DFT-PBEsol gives C54 TiSi₂ a length of lattice vector a of 4.758 Å, a lattice constant b of 8.173 Å and a lattice constant c of 8.507 Å. As measured, it has a = 4.8, b = 8.268, c = 8.552 Å (diffraction, on the paper's own axes).

SevenNet-l3i5 (machine-learned potential) predicts that hexagonal SrTiSn₃ (P6₃/mmc, hexagonal) has a frequency of the lowest Γ-point optical mode (negative values denote imaginary frequencies) of 35.94 1/cm.